Calculated properties

1. Sr4CdZnP4 [Pmm2]: DFT (r2SCAN) magnetic moment per atom 0.0 Bohr magnetons per atom
2. orthorhombic Mg4BeSi10O25 [Ccc2]: DFT (r2SCAN) mean atomic volume 14 Å³ per atom
3. rhombohedral Y2CS [R-3m]: QSGW E_g^dir (QSGW) 0.96 eV
4. tetragonal CdInGaTe4 [I-4]: r2SCAN+rVV10 frequency of the softest optical mode at the Brillouin-zone center 48 1/cm, highest phonon frequency at Γ with the non-analytical term correction 222 1/cm
5. rhombohedral Ag5BrF4 [R-3m]: r2SCAN+rVV10 −Re(ε)/Im(ε) at a wavelength of 1550 nm 0.00, reflectivity at 1550 nm 15 %, polarised reflectance contrast ΔR at 1550 nm 1 points
6. orthorhombic SrZn2O3 [Cmc2_1]: DFT (PBEsol) formation energy -1.9 eV per atom
7. Y2ON [R-3m]: DFT (r2SCAN) electron-phonon resistivity at 300 K 15 μΩ-cm
8. HfBe2 [P6/mmm]: DFT (r2SCAN) magnetic moment per atom 0.0 Bohr magnetons per atom
9. trigonal AgGeSbTe3 [P3m1]: r2SCAN+rVV10 D_calc 6.92 g/cm^3, cohesion energy 2.99 eV per atom, total density of states (TDOS) at E_F 0.055 per eV per atom
10. BiPtTe [P3m1]: r2SCAN+rVV10 D_calc 11.40 g/cm^3, decomposition energy ΔE_d (compound minus competing phases) 12 meV atom⁻¹, cohesion energy 4.08 eV per atom, total density of states (TDOS) at E_F 0.46 per eV per atom [experimental value: BiPtTe (maslovite, Pa-3): density = 11.81 g/cm³ (calculated from X-ray cell)]
11. hexagonal ZrIrSn [P-62m], wavelength: 633, thickness: 10: r2SCAN+rVV10 CIELAB chroma 2, solar absorption efficiency of a flat surface 49 %, visible light transmission (VLT) at 10 nm film thickness 19 %, spectral bandwidth of optical hyperbolicity 0.45 eV, polarised reflectance contrast ΔR at 633 nm 10 points
12. Cs3LaI4Br2 [P-4]: r2SCAN+rVV10 lowest optic-mode frequency ω_opt,min 21 1/cm, phonon ω_max 171 1/cm
13. orthorhombic BaSr4CaO6 [Pmmm]: hybrid DFT (HSE06) magnetic moment per atom 0.0 Bohr magnetons per atom
14. cubic CaLaTl2 [Fm-3m]: DFT (PBE) mean atomic volume 31 Å³ per atom
15. orthorhombic Nd3B2N4 [Immm]: DFT (r2SCAN) D_calc 7.02 g/cm^3, decomposition energy ΔE_d (compound minus competing phases) -10 meV atom⁻¹, total density of states (TDOS) at E_F 0.11 per eV per atom [experimental value: density = 7.15 g/cm³ (orthorhombic, single crystal, calculated from X-ray cell)]
16. orthorhombic Sr6GaGe [Pmm2]: DFT (r2SCAN) computed band gap 0.0 eV
17. orthorhombic Ba2OBr2 [Ibam]: r2SCAN+rVV10 magnetic moment per atom 0.0 Bohr magnetons per atom
18. NaZr2H3O3 [R3m], element: Na: r2SCAN+rVV10, harmonic min ω_opt(Γ) (r2SCAN, < 0 if imaginary) 93 1/cm, ω_max(Γ) (r2SCAN, no LO-TO splitting) 1460 1/cm, ω_min at cell-doubling q-points (r2SCAN, negative if imaginary) -58 1/cm, wavenumber of the largest imaginary mode at the r²SCAN level (written as negative, 0 if absent) -58 1/cm, max. phonon freq. (r2SCAN) 1496 1/cm
19. tetragonal BaFe2As2 [I4/mmm]: DFT (r2SCAN) mean atomic volume 22 Å³ per atom [experimental value: volume = 20.43 Å³/atom (293 K, diffraction)]
20. trigonal Na2CdSe2 [P3m1]: r2SCAN+rVV10 D_calc 4.28 g/cm^3, decomposition energy ΔE_d (compound minus competing phases) 32 meV atom⁻¹, cohesion energy 2.84 eV per atom
21. LiBeP [P4/nmm]: hybrid DFT (HSE06) computed direct band gap 2.23 eV, D_calc 2.02 g/cm^3, decomposition energy ΔE_d (compound minus competing phases) -131 meV atom⁻¹ [experimental value: density = 1.98 g/cm³ (anti-PbFCl type)]
22. alpha-BiTaO4: hybrid DFT (HSE06) computed direct band gap 4.49 eV [experimental value: BiTaO4 (P-1): band gap = 3.06 eV (powder, UV-vis diffuse reflectance)]
23. monoclinic PbHgI4 [Cm]: optB86b-vdW formation energy -0.4 eV per atom
24. Pb2TiGeO6 [I4mm], temperature: 300, bands: hse06, carriers: holes, doping: 19: derived from HSE06 and from r2SCAN's bands fitted to HSE06's (with spin-orbit coupling) computed band gap in the presence of spin-orbit coupling 3.23 eV
25. SrCO3 [R3m]: hybrid DFT (HSE06) computed direct band gap 6.68 eV
26. orthorhombic GaAlBr2Cl2 [Fmm2]: hybrid DFT (HSE06) computed direct band gap 4.67 eV
27. trigonal ZnGeTe2 [P3m1]: r2SCAN+rVV10 magnetic moment per atom 0.0 Bohr magnetons per atom
28. monoclinic K5ThP3 [C2/m]: hybrid DFT (HSE06) computed direct band gap 1.85 eV
29. KNaSb2S4 [C2], gap: HSE06, wavelength: 589, thickness: 500: r2SCAN with spin-orbit coupling, by independent particles and with the shift to HSE06's gap (remark: rough) optical absorption coefficient at 589 nm including spin-orbit coupling 0.57 per μm
30. RbPtP [P213]: DFT (r2SCAN) computed band gap 0.0 eV
31. YCd2SbO6 [R3]: hybrid DFT (HSE06) mean atomic volume 13 Å³ per atom
32. orthorhombic BaZrF6 [Cmme]: DFT (r2SCAN) formation energy -4.2 eV per atom